[HSE06] rhombohedral Na2MnTeO6 (space group R3), F replacing O (3-fold site), on 1 of 24 sublattice sites: calculated widest gap near the Fermi level = 2.967 eV, calculated gap between filled and empty levels = 2.967 eV, net spin moment of the cell = 13 μB, largest spin moment on one atom = 3.481 μB
[DD-RSH-CAM] hexagonal GeSi5 (space group P-6m2), neutral interstitial O atom, 48-site supercell: calculated widest gap near the Fermi level = 0.768 eV, calculated gap between filled and empty levels = 0.768 eV
[r2SCAN] trigonal HgZn3Se4 (space group P3m1), neutral vacant Zn site (site 2 of 3), 32-site supercell: calculated widest gap near the Fermi level = 1.062 eV, calculated gap between filled and empty levels = 0.000 eV
[TASK] hexagonal Cs4Rb2SbBi (space group P-6m2), neutral vacant Sb site, 32-site supercell: calculated widest gap near the Fermi level = 0.870 eV, calculated gap between filled and empty levels = 0.000 eV
[evGW0@r2SCAN] Ag2HgSnS2Se2 (space group C2), Au substituting for Ag, 25% Au: calculated widest gap near the Fermi level = 1.119 eV, calculated gap between filled and empty levels = 1.119 eV
[HSE06] rhombohedral In2AlN3 (space group R3), neutral vacant Al site (site 1 of 2), 24-site supercell: calculated widest gap near the Fermi level = 0.583 eV, calculated gap between filled and empty levels = 0.583 eV, net spin moment of the cell = 3 μB, largest spin moment on one atom = 0.590 μB
[HSE06] orthorhombic ScOF (space group Pnma), P replacing O, on 1 of 16 sublattice sites: calculated widest gap near the Fermi level = 2.311 eV, calculated gap between filled and empty levels = 1.786 eV, net spin moment of the cell = 1 μB, largest spin moment on one atom = 0.493 μB
[HSE06] cubic Mg2C (space group Fm-3m): calculated widest gap near the Fermi level = 1.399 eV, calculated gap between filled and empty levels = 1.399 eV
[AM05] triclinic TeSe3O (space group P1), As replacing Se (site 4 of 6), on 1 of 18 sublattice sites: calculated widest gap near the Fermi level = 1.071 eV, calculated gap between filled and empty levels = 0.000 eV
[GW (G0W0@r2SCAN)] MgAl2O4 spinel (space group Fd-3m), In replacing Al, on 1 of 16 sublattice sites: calculated widest gap near the Fermi level = 7.354 eV, calculated gap between filled and empty levels = 7.354 eV
[HISS] stannite Cu2ZnGeS4 (space group I-42m), Ti replacing Zn, on 1 of 5 sublattice sites (remark: doubtful): calculated widest gap near the Fermi level = 1.484 eV; vs measured: undoped Cu2ZnGeS4 (stannite, I-42m): band gap = 2.25 eV (300 K, direct)
[DD-RSH-CAM] tetragonal K2NaTiOF5 (space group I4mm), neutral vacant K site, 30-site supercell (remark: doubtful: the k-mesh, or the interpolation on it, may be too coarse): calculated widest gap near the Fermi level = 4.146 eV, calculated gap between filled and empty levels = 0.000 eV
[r2SCAN] tetragonal CdHg2ZnS4 (space group I-42m), Cu replacing Zn, on 1 of 4 sublattice sites: calculated widest gap near the Fermi level = 0.538 eV, calculated gap between filled and empty levels = 0.000 eV
[GW (G0W0@HSE06)] trigonal SrRuOsO6 (space group P312), N replacing O, doped with 16.7% nitrogen (remark: doubtful): calculated widest gap near the Fermi level = 1.280 eV, calculated gap between filled and empty levels = 1.280 eV
[HSE12] Sb6SeTe8, two-dimensional (2D) nanosheet: calculated widest gap near the Fermi level = 1.123 eV, calculated gap between filled and empty levels = 1.123 eV
[r2SCAN+rVV10] ramsdellite TiO2 (space group Pnma): calculated widest gap near the Fermi level = 2.983 eV, calculated gap between filled and empty levels = 2.983 eV; vs measured: TiO2 (phase not stated): band gap = 3.0 eV (bulk)
[HSE06] tetragonal Sr4As2Te (space group I41/amd), Se replacing As, on 1 of 8 sublattice sites: calculated widest gap near the Fermi level = 1.630 eV, calculated gap between filled and empty levels = 0.000 eV
[r2SCAN+D3(BJ)] ZnSe (space group R3m), neutral Se vacancy (site 4 of 4), 32-atom cell: calculated widest gap near the Fermi level = 1.926 eV, calculated gap between filled and empty levels = 1.926 eV; vs measured: undoped ZnSe (zincblende, F-43m): band gap = 2.7 eV (298 K)
[HSE06+D3(BJ)] rhombohedral Po2Bi2Se (space group R-3m), Br replacing Se, on 1 of 7 sublattice sites: calculated widest gap near the Fermi level = 0.201 eV, calculated gap between filled and empty levels = 0.000 eV
[DD-r2SCANH] monoclinic ZrTiGe2O8 (space group P2): calculated widest gap near the Fermi level = 4.995 eV, calculated gap between filled and empty levels = 4.995 eV
[r2SCANh] monoclinic Na2BiSbO4 (space group C2), N replacing O (3-fold site), on 1 of 16 sublattice sites: calculated widest gap near the Fermi level = 1.372 eV, calculated gap between filled and empty levels = 1.372 eV, net spin moment of the cell = 1 μB, largest spin moment on one atom = 0.287 μB
[RS-DDH] monoclinic Cs2U2O7 (space group C2/m): calculated widest gap near the Fermi level = 4.443 eV, calculated gap between filled and empty levels = 4.443 eV
[HSE06+D3(BJ)] monoclinic N5S5Cl (space group C2/c), As replacing N (site 1 of 3), on 1 of 20 sublattice sites: calculated widest gap near the Fermi level = 2.050 eV, calculated gap between filled and empty levels = 2.050 eV
[HSE06] monoclinic SrAl4O7 (space group C2/c), P replacing O (site 4 of 4), on 1 of 14 sublattice sites: calculated widest gap near the Fermi level = 1.850 eV, calculated gap between filled and empty levels = 1.850 eV, net spin moment of the cell = 1 μB, largest spin moment on one atom = 0.401 μB; vs measured: SrAl4O7 (C2/c): optical gap = 5.11 eV (powder, doped with 15% Dy3+, combustion synthesis, UV absorption)
[HSEsol] stannite-type Cu2ZnSnSe4 (remark: doubtful): calculated widest gap near the Fermi level = 0.694 eV; vs measured: Cu2ZnSnSe4 (tetragonal, I-4): band gap = 1.0 eV
[HISS+SOC] hexagonal GeC (space group P-6m2), Si replacing Ge (3-fold site), on 1 of 16 sublattice sites: calculated widest gap near the Fermi level = 1.523 eV, calculated gap between filled and empty levels = 1.523 eV
[HSE06] SrVP2O8 (space group C2/m), Se substituting for O (site 2 of 3), 1 in 24 (remark: doubtful): calculated widest gap near the Fermi level = 1.747 eV
[LDA] tetragonal Ag2CuVTe4 (space group P-42m): calculated widest gap near the Fermi level = 0.348 eV, calculated gap between filled and empty levels = 0.348 eV
[BLYP] InGaZnO4 (space group R3m): calculated widest gap near the Fermi level = 1.394 eV, calculated gap between filled and empty levels = 1.394 eV; vs measured: InGaZnO4 (R-3m): band gap = 3.27 eV (powder, optical gap)
[HISS] rhombohedral Cd3Zn5Te8 (space group R3m), neutral Cd on the Zn site (site 5 of 5), 48-site supercell: calculated widest gap near the Fermi level = 2.005 eV, calculated gap between filled and empty levels = 2.005 eV
[HISS] monoclinic ScIn3Ga4N8 (space group Pm): calculated widest gap near the Fermi level = 2.503 eV, calculated gap between filled and empty levels = 2.503 eV
[evGW0@r2SCAN] Na2PdH4 (space group I4/mmm), neutral O interstitial, 28-atom cell: calculated widest gap near the Fermi level = 4.343 eV, calculated gap between filled and empty levels = 4.343 eV